Calculated properties

Li2ZrN2 (lithium zirconium nitride) (P-3m1), ε_[11-20] = -1.5%, uniaxial
functional: PET-OMat-S+D3(BJ) (machine-learned potential)
strain energy per atom: 2.498 meV/atom
uniaxial stress (tension positive): -5.460 GPa

ordered Ge1.5Si1.5N4 (R3), biaxial ε_∥ = +1.2%, (10-10) plane
functional: optB88-vdW
computed band-gap energy: 2.65 eV

GaSb (gallium antimonide) (I-4m2), ε_[110] = -1.5%, uniaxial
functional: GGA-PBEsol
lowest Γ-point phonon frequency excluding acoustic modes (imaginary reported as negative): 54.79 cm-1

intermetallic SrZn2Ag (P4/mmm)
functional: PET-OMat-S (machine-learned potential)
bulk modulus B: 42 GPa

Li2InSn (Fm-3m), on the lattice of Li2InPb
functional: SevenNet-l3i5 (machine-learned potential)
lowest Γ-point phonon frequency excluding acoustic modes (imaginary reported as negative): 42.34 cm-1

MgAl2O4 (magnesium aluminate) (R3m), biaxial ε_∥ = -0.5%, (0001) plane
functional: HSE06@PBE
computed band-gap energy: 6.26 eV

Nd2O2Se (neodymium oxyselenide) (P-3m1), biaxial ε_∥ = -2%, (0001) plane
functional: GGA-PBE
unit-cell edge length a: 3.913 Å
unit cell dimension c: 7.131 Å
density ρ: 7.015 g/cm3
average distance from each atom to its closest neighbor: 2.486 Å
minimum first-shell distance around O: 2.345 Å
longest O bond length in the first coordination shell: 2.398 Å
lab value: unstrained Nd2O2Se (P-3m1): a = 3.975, c = 6.985 Å (diffraction)

lanthanum scandium titanium oxide (La2ScTiO6) (P4/mmm), P = 2 GPa
functional: RPBE
remark: doubtful
magnetization M: 0.06 μB/atom

titanium molybdenum nitride (TiMoN2) (P-6), ε_[11-20] = +2%, uniaxial
functional: PET-OMat-S (machine-learned potential)
volume: 10.7 Å3/atom

InGaBiI (P63mc)
functional: PBE+D3(BJ)
volume: 35.9 Å3/atom

WTe2, sheet, -1% biaxial strain in its plane
functional: GGA-PBEsol
remark: without LO-TO splitting
top zone-centre optical mode: 250 cm-1

ordered In0.5Ga0.25Al0.25Sb (Pmm2)
functional: GGA-PBE
lowest Γ-point phonon frequency excluding acoustic modes (imaginary reported as negative): 43.34 cm-1

ordered AlP0.75As0.25 (Amm2), biaxial ε_∥ = -2.4%, (001) plane
functional: GFN1-xTB (tight binding)
volume: 20.9 Å3/atom

intermetallic SrMg2Pb (P4/mmm)
functional: GGA-PBEsol
lowest Γ-point phonon frequency excluding acoustic modes (imaginary reported as negative): 64.85 cm-1

Sb2Te3 (antimony telluride), freestanding sheet, biaxially strained in plane by +1.5%
functional: GGA-PBEsol
EA: 4.51 eV

titanium tantalum carbide (Ti4TaC5) (R-3m)
functional: PET-OMat-S (machine-learned potential)
C44: 184.6 GPa
Poisson's ratio (Voigt–Reuss–Hill average): 0.222
longitudinal sound speed in the polycrystalline material: 8.455 km/s
polycrystalline shear wave velocity: 5.053 km/s
Debye temperature from elastic wave velocities: 762.0 K

ordered Ge0.875Si0.125 (Pmm2), (100)-plane biaxial strain: +3%, cell clamped out of plane
functional: GFN1-xTB (tight binding)
lowest Γ-point phonon frequency excluding acoustic modes (imaginary reported as negative): 64.88 cm-1

Co2 O1 S1 Sb2 (Pm), biaxial ε_∥ = +1.5%, (010) plane
functional: GGA-PBEsol
remark: doubtful
DOS within ~0.2 eV of E_F: 0.273 states/eV per atom

Br2 Cl1 Ni2 P1, freestanding sheet
functional: GGA-PBEsol
DOS within ~0.2 eV of E_F: 0.409 states/eV per atom
near-E_F spin polarization: -5.17 %
largest single-site spin moment (m_max): 0.750 μ_B

Ag4AuNiSn2 (P-4m2)
functional: TPSS
remark: doubtful
density of states at the Fermi level: 0.358 states/eV per atom

Fe2 O1 Se1 (Cmmm)
functional: HSE
largest single-site spin moment (m_max): 3.133 μ_B

ordered Ga0.5Al0.5N (Pmc2_1)
functional: PET-OMAD-S (machine-learned potential)
energy relative to the ordered Pm structure: 2.102 meV/atom

intermetallic TaIrCo2 (P4/mmm)
functional: PET-OMat-S (machine-learned potential)
bulk modulus B: 257 GPa

ordered In0.5Ga0.5Sb (P3m1), [1-100]–[0001] shear strain: +5.4%
functional: r²SCAN
strain energy per atom: 6.159 meV/atom
shear stress: 1.149 GPa